Computed values

crystal, space group, case, method, remark, total magnetic moment per atom [Bohr magnetons per atom], measured
Pt3CoFe4, I4/mmm, (001)-plane biaxial strain: +2.4%, DFT-LDA, -, 1.7, -
CuCdF4, P4/mmm, -, WC, not the ground state, 0.0, -
V2WMoTe8, P-6m2, -, r²SCAN+rVV10, -, 0.2, -
Mn2Sr2BaO5, Immm, -, PBE+U, -, 0.9, -
MnCo, C2/m, -, GGA-PBE, -, 1.8, -
SrGd2Rh8B6, Fmmm, -, PBE+U, -, 0.8, -
Fe4SnSi3, R3, -, GGA-PBE, -, 0.5, -
Fe4MnV, P-6m2, (0001)-plane biaxial strain: +3%, r2SCAN meta-GGA, doubtful, 1.8, -
FeCaPb2O4, Pmmm, -, GGA-PBE, -, 0.4, -
V3SrO6, R3m, -, r2SCAN meta-GGA, -, 0.5, -
half-Heusler NiTmSb, -, -, GGA-PBEsol, -, 0.6, -
Cu3Au-type MnNi3, -, (111)-plane biaxial strain: -0.5%, GGA-PBE, -, 1.1, "unstrained MnNi3 (Cu3Au type, Pm-3m): saturation moment per atom 1.1 μB (0 K, ordered)"
Bi2Mn3Zr3, R32, -, GGA-PBE, -, 0.8, -
VTa3S10, P4mm, -, GGA-PBE, -, 0.1, -
VSSe, -, "two-dimensional (2D) nanosheet, in-plane εxx = εyy = -0.5%", PBE+U, -, 0.3, -
TiWS2Te2, P-6m2, -, PBE+D3(BJ), -, 0.0, -
Co4WNb, F-43m, "ε = -2.25% along [110], all other strain components zero", GGA-PBEsol, doubtful, 0.0, -
NiFe3Na4O8, R-3m, -, r2SCAN meta-GGA, -, 1.0, -
Mo3ReS8, P-6m2, +3% biaxial strain in the (0001) plane, PBE+D3(BJ), -, 0.0, -
V2Cr2Cu2O11, C2/m, -, PBE+U, -, 0.1, -
Co10MnCa, P6/mmm, -, rev-vdW-DF2, -, 1.7, -
BiNiSbTe4, -, two-dimensional (2D) nanosheet, GGA-PBE, -, 0.2, -
FeCuCl4, -, "two-dimensional (2D) nanosheet, in-plane εxx = εyy = +1%", GGA-PBE, -, 0.8, -
Ca3GdNiO6, R-3c, -, PBE+U, -, 0.7, -
PdNi3, P-6m2, -, r2SCAN meta-GGA, -, 0.7, "Ni0.75Pd0.25 (alloy, Fm-3m): saturation moment per atom 0.59 μB"
α-MnS, Fm-3m, -, revPBE, not the ground state, 2.3, -
PdFeAsCl, Pmm2, -, rev-vdW-DF2, -, 0.7, -
TaNb3Co8, P3m1, spins ferromagnetic, vdW-DF, doubtful, 0.2, -
Al4CoLa, Pmma, -, GGA-PBE, -, 0.0, -
MnSrSbF, P4/nmm, (001)-plane biaxial strain: +0.75%, GGA-PBEsol, -, 0.0, -
PdFe, Pm-3m, -, SCAN, not the ground state, 1.8, "Fe0.5Pd0.5 (alloy, Fm-3m): saturation moment per atom 1.586 μB"
Cr2OSeBr2, Pmm2, on the lattice of Cr2OSBr2, GGA-PBEsol, -, 1.0, -